Simulation summary

Compound	Space group	Case	Theory	Remark	Result	experiment
NbTi3C2N2	I4/mmm, no. 139	-	HSE06	-	energy of formation -1.35 eV/atom	-
RuAg4	R-3m	-	r²SCAN	-	net moment 0.28 μB/atom	-
IrGe2	Fm-3m, no. 225	-	r²SCAN	-	volume 17.3 Å³/atom	-
CdAu2Sn	Fm-3m, no. 225	-	PET-OMat-S (machine-learned potential)	-	energy of formation -0.10 eV/atom	-
CaIn2SnO6	R3	+0.75% biaxial strain in the (10-10) plane	HSE06	-	calculated band gap 3.29 eV	-
Ca2AuO2Br	R-3m	-1.5% biaxial strain in the (0001) plane	r²SCAN	-	calculated smallest direct gap 3.345 eV	-
ScAu2Cd	Fm-3m, no. 225	-	r²SCAN	-	energy of formation -0.66 eV/atom	-
CuPN2	I-42d, no. 122	-	PBEsol	doubtful: two programs disagree under PBEsol	energy of formation -0.27 eV/atom	-
D019 lanthanum trialuminide	-	-	optB86b-vdW	-	volume 22.1 Å³/atom	-
aluminum antimonide (AlSb)	P42/mnm, no. 136	uniaxial strain ε = -1% along [110]	r²SCAN	-	energy relative to the unstrained cell 0.496 meV/atom; uniaxial stress, positive in tension -0.506 GPa	-
Rb3TlCl4	I4/mmm, no. 139	-	PBEsol	-	volume 34.0 Å³/atom	-
AuGeBi	P3m1, no. 156	-	r²SCAN	-	lowest optical phonon at the zone centre (negative if imaginary) 67.29 cm⁻¹	-
MnAu2	I4/mmm	-	r²SCAN	doubtful	mean Fermi velocity 8.643 10⁵ m/s	-
CsZn4BiAs2	P4/mmm, no. 123	at a pressure of 2 GPa	optB88-vdW	-	density of states within about 0.2 eV of the Fermi level 0.154 states/eV per atom	-
TaRuNiCu	Pmmm, no. 47	(001) biaxial strain, ε = -2.4%	HSE06	-	lowest optical phonon at the zone centre (negative if imaginary) 124.8 cm⁻¹	-
Ba4Ca3ScSb4	I-42m	-	HSE06	-	energy of formation -0.89 eV/atom	-
Sr4BaS5	I4/mmm	-	r²SCAN+D4	-	mean electron mass 0.45 m_e	-
Pt3Ag	C2/m, no. 12	-	LDA	-	calculated band gap 0.00 eV	-
CaAuGaAl2	I4mm, no. 107	-	PET-OMat-S (machine-learned potential)	-	energy of formation -0.57 eV/atom	-
Ca2Li2SeTeF2	P4mm, no. 99	-	vdW-DF3-opt2	-	energy of formation -2.47 eV/atom	-
MgCd2Se3	P-3m1, no. 164	-	M05	-	calculated smallest direct gap 2.557 eV	-
K2S2O5	P21/m, no. 11	-	HSE06+BSE	-	binding energy of the lowest direct exciton 2.045 eV; energy of the lowest bright exciton 2.881 eV; refractive index at 589 nm with excitons 1.730	-
ScSbO4	Cmmm	-	HSE06	doubtful: it includes the strain energy of another functional's geometry	energy of formation -2.46 eV/atom	-
Sb2S2Se	R-3m, no. 166	at a pressure of 3 GPa	HSE06+D3	-	calculated smallest direct gap 0.639 eV	Sb2S2Se (alloy, Pnma): band gap 1.42 eV (film, optical transmission)
TiIrCoAl	F-43m, no. 216	at a pressure of 8 GPa	r²SCAN	-	net moment 0.25 μB/atom	-
HfYB4	Pmmm, no. 47	-	r²SCAN	-	energy of formation -0.83 eV/atom	-
Ir4Ni	Immm, no. 71	-	HSE06	-	energy of formation 0.06 eV/atom	-
PdNiGe	P4/nmm, no. 129	uniaxial [001] strain of +1%, laterally clamped	PBEsol	-	resistivity from phonons at 300 K (in the basal plane) 12.34 μΩ cm; resistivity from phonons at 300 K (along c) 12.98 μΩ cm; electron-phonon coupling constant λ 0.124; electrons' mean free path at 300 K 24.96 nm	-
Cu4P	I4/m, no. 87	-	MACE-MPA-0 (machine-learned potential)	-	lowest optical phonon at the zone centre (negative if imaginary) 84.90 cm⁻¹	-
SrCaMgAsSb	Cmc21, no. 36	-	r²SCAN	-	energy of formation -1.21 eV/atom	-
ScCuS2	P3m1, no. 156	-	r²SCAN+D3(BJ)-ATM	-	static permittivity 17.7	-
indium(III) antimonide (InSb)	R-3m, no. 166	-	r²SCAN	-	density of states within about 0.2 eV of the Fermi level 0.608 states/eV per atom; mean Fermi velocity 9.759 10⁵ m/s	-